Computed values

crystal & symmetry & case & method & result & experimental value \\
\hline
PtCuAl$_{3}$ & P$\bar{3}$m1 & neutral interstitial Cu, supercell size: 30 atoms, reference: pure elements & PBE & E$_{f}$ 0.08 eV & - \\
L10 TiAl & - & - & PET-OMAD-S (machine-learned potential) & ΔH$_{f}$ -0.41 eV/atom & formation enthalpy -72.7 kJ/mol \\